Simulation summary

In the lab, ScCo2 (Fd-3m) shows a volume of 13.63 Å³/atom (diffraction). Calculations on ScCo2 in P63/mmc, No. 194 with DFT-PBE yield a volume of 13.6 Å³/atom.